Simulation summary

Within BEEF-vdW, Sc8Te7S5 (space group C2) is found to have a calculated band gap of 0.35 eV. Cd₄STeSe₂ (space group No. 7) was studied in HISS, where its me* equals 0.14 m_e. Within SevenNet-0 (machine-learned potential), SrCo₂Ge₂ (space group No. 139) is found to have a mean atomic volume of 18.0 Å3/atom. SnSi₂ (space group No. 119) (at the lattice parameters of GeSi₂) was studied in DFT (LDA), where its N(E) within ~0.2 eV of EF equals 0.043 states/eV per atom. Ti₂NP (space group No. 194) was studied in DFT-PBEsol, where its formation energy equals -1.59 eV atom⁻¹. Nb₂MoPt (space group No. 225) was studied in SevenNet-l3i5 (machine-learned potential), where its formation energy equals -0.33 eV atom⁻¹. TiMoSSe₃ (space group No. 156) was studied in r²SCAN+D3(BJ), where its softest optical mode frequency at q = 0 (negative if unstable) equals 25.62 cm⁻¹. Within DFT (LDA), NiPt₃ (space group No. 221) (at the lattice parameters of TaPt₃) is found to have a N(E) within ~0.2 eV of EF of 1.801 states/eV per atom, a Fermi-surface average of vF of 2.660 10⁵ m/s and a maximum spin magnetic moment on a single atom of 0.731 Bohr magnetons. LaZn₂Ga₃ (space group No. 191) was studied in DFT-r2SCAN, where its ρph(300 K) in the ab plane equals 17.77 micro-ohm cm, its c-axis resistivity due to electron-phonon scattering at 300 K equals 18.88 micro-ohm cm, its λe-ph equals 0.659 and its electron mean free path at 300 K equals 7.340 nm. Within DFT-HSE06, Zr₃Ga₅ (space group No. 47) is found to have a bulk modulus K of 108 GPa. In4GaAs3Sb2 (space group R3m) was studied in N12 (remark: without LO-TO splitting), where its maximum zone-center phonon frequency (no LO-TO splitting) equals 218 cm⁻¹. Within PBEsol+DMFT, FeCo₂NiB₂ (space group No. 42) is found to have a maximum PM-phase persistent d-shell moment of 1.396 Bohr magnetons, an instantaneous d-shell moment (maximum over sites) of 2.122 Bohr magnetons and an effective mass enhancement of 2.251. LaPd2Ga (space group R-3m) was studied in rSCAN, where its N(E) within ~0.2 eV of EF equals 0.520 states/eV per atom and its Fermi-surface average of vF equals 5.682 10⁵ m/s. Within DFT-PBEsol, Hf₄InGaC₂ (space group No. 187) is found to have a formation energy of -0.79 eV atom⁻¹. SrHfPdAs₂ (space group No. 119) was studied in vdW-DF2, where its formation energy equals -0.90 eV atom⁻¹. Within DFT-r2SCAN, CsZn2BO3Cl2 (space group R32) (-0.5% biaxial strain in the (0001) plane) is found to have a softest optical mode frequency at q = 0 (negative if unstable) of 33.93 cm⁻¹. Nb3Co (space group Fm-3m) was studied in DFT (LDA) (remark: without LO-TO splitting), where its maximum zone-center phonon frequency (no LO-TO splitting) equals 247 cm⁻¹. Within r²SCAN+D3(BJ)+SOC, Sc₃In₃Ga₂N₈ (space group No. 10) ((010) in-plane biaxial strain of -2.4%) is found to have a calculated band gap of 1.91 eV. Zn₆SeTe₅ (space group No. 25) was studied in DFT-r2SCAN, where its me* equals 0.12 m_e. SrLi₂GeS₂Se₂ (space group No. 5) ((001) in-plane biaxial strain of +2%) was studied in DFT-PBEsol, where its strain-induced change in total energy equals 4.461 meV/atom and its mean in-plane stress (negative in compression) equals 1.588 GPa. Cs₂TiBr₅I (space group No. 107) ((110) in-plane biaxial strain of -1%) was studied in DFT-r2SCAN (remark: without LO-TO splitting), where its maximum zone-center phonon frequency (no LO-TO splitting) equals 255 cm⁻¹. silver thiophosphate (space group No. 215) ((111) in-plane biaxial strain of +0.5%) was studied in DFT-r2SCAN, where its mean atomic volume equals 21.9 Å3/atom. Experiment gives unstrained Ag3PS4 (Pmn21) a volume of 21.32 Å³/atom (diffraction). bismuth sulfide (space group No. 167) was studied in DFT-HSE06, where its calculated minimum direct energy gap equals 2.027 eV. As measured, Bi2S3 (Pnma) has a smallest direct gap of 1.7 eV (electrodeposited film). Within DFT-PBEsol, Mn₂RuC₆N₆ (space group No. 162) (remark: not the ground state) is found to have a magnetization M of 0.67 μB per atom. Within DFT (LDA), Se4O9 (space group R-3) (-2% biaxial strain in the (0001) plane) is found to have a mean atomic volume of 11.6 Å3/atom. W₃Te₄S₂ (space group No. 1) was studied in optPBE-vdW, where its formation energy equals -0.32 eV atom⁻¹. Within DFT-r2SCAN, V₃Cr₇W₂ (space group No. 71) is found to have a formation energy of 0.09 eV atom⁻¹. Within PET-MAD-S 1.6 (machine-learned potential), RaPdBr6 (space group R-3m) is found to have a mean atomic volume of 32.2 Å3/atom. Rb3BAs2 (space group C2/c) was studied in HLE16, where its calculated band gap equals 2.43 eV. Co₃Pt₆Ni₂Pd (space group No. 2) was studied in PBEsol+DMFT, where its calculated band gap equals 0.00 eV. Within MACE-MPA-0 (machine-learned potential), Au3In (space group Pmmn) (+1.5% biaxial strain in the (001) plane) is found to have a strain-induced change in total energy of 1.705 meV/atom and a mean in-plane stress (negative in compression) of 0.935 GPa. Zn₅Cu₄ (space group No. 139) (under 16 GPa pressure) was studied in SevenNet-l3i5 (machine-learned potential), where its softest optical mode frequency at q = 0 (negative if unstable) equals 134.4 cm⁻¹.